DFT results

DFT-r2SCAN predicts that ZnNbF6 (P312) (+0.8% biaxial strain in the (0001) plane) has a volume of 12.9 Å³ per atom.
PBEsol+DMFT predicts that Mo (Im-3m) (-0.5% uniaxial strain along [110]) has a largest lasting moment of a d shell in the paramagnet of 0.061 μB, a largest instantaneous moment of a d shell of 1.746 μB and a mass enhancement of the quasiparticles of 1.102.
DFT-PBEsol predicts that tetragonal CdCu4O5 (No. 119) has a density of states within about 0.2 eV of the Fermi level of 0.994 states/eV per atom.
DFT-PBEsol predicts that monoclinic YIn2GaN4 (No. 6) (remark: without LO-TO splitting) has a highest zone-center phonon frequency of 632 cm⁻¹.
r²SCAN+SOC predicts that W2TiC3 (Cm) has a formation energy of -0.20 eV per atom.
DFT-r2SCAN predicts that orthorhombic Ba4SSe3 (No. 65) has a formation energy of -2.40 eV per atom.
DFT-HSE06 gives SnSi3O8 (P3) a density of 2.593 g/cm³, a mean distance to the nearest neighbour of 1.633 Å, a lattice constant a of 5.220 Å, a lattice constant c of 8.981 Å, a mean distance from Si to its 4 nearest neighbours of 1.610 Å and a mean distance from Sn to its 4 nearest neighbours of 1.915 Å.
DFT-PBEsol gives orthorhombic Bi2S2Se (No. 71) (remark: doubtful) a mean electron effective mass of 0.16 electron masses.
DFT-HSE06 predicts that rhombohedral Na3MnH6 (No. 148) has a net magnetic moment of 0.20 μB per atom.
DFT (LDA) predicts that tetragonal CuNi2Co (No. 123) has a net magnetic moment of 0.69 μB per atom.
DFT-PBEsol predicts that Pd5SiAs (P4/mmm) (remark: without LO-TO splitting) has a highest zone-center phonon frequency of 250 cm⁻¹.
DFT-r2SCAN gives trigonal In3Al3P2Sb4 (No. 156) (pressure: 3 GPa) a lattice constant a of 4.263 Å, a lattice constant c of 21.12 Å, a density of 4.868 g/cm³, a mean distance to the nearest neighbour of 2.551 Å, a shortest distance from Al to its first shell of neighbours of 2.353 Å and a longest distance from Al to its first shell of neighbours of 2.639 Å.
optPBE-vdW gives tetragonal Ba3Sc2O7 (No. 139) a formation energy of -3.07 eV per atom.
Measurements on unstrained Si (4-layer polytype, P63/mmc) find a highest zone-centre phonon of 516 cm⁻¹ (powder, Raman at room temperature). DFT-PBEsol gives hexagonal diamond Si (P63/mmc) (-0.5% uniaxial strain along [0001]) (remark: without LO-TO splitting) a highest zone-center phonon frequency of 506 cm⁻¹.
DFT-PBEsol predicts that rhombohedral NaCuF6 (No. 166) (pressure: 1.5 GPa) has a calculated band gap of 0.16 eV.
DFT-HSE06 gives tetragonal SiGe3O8 (No. 81) (ε_biax = -1.2% in the (001) plane) (remark: without LO-TO splitting) a highest zone-center phonon frequency of 1068 cm⁻¹.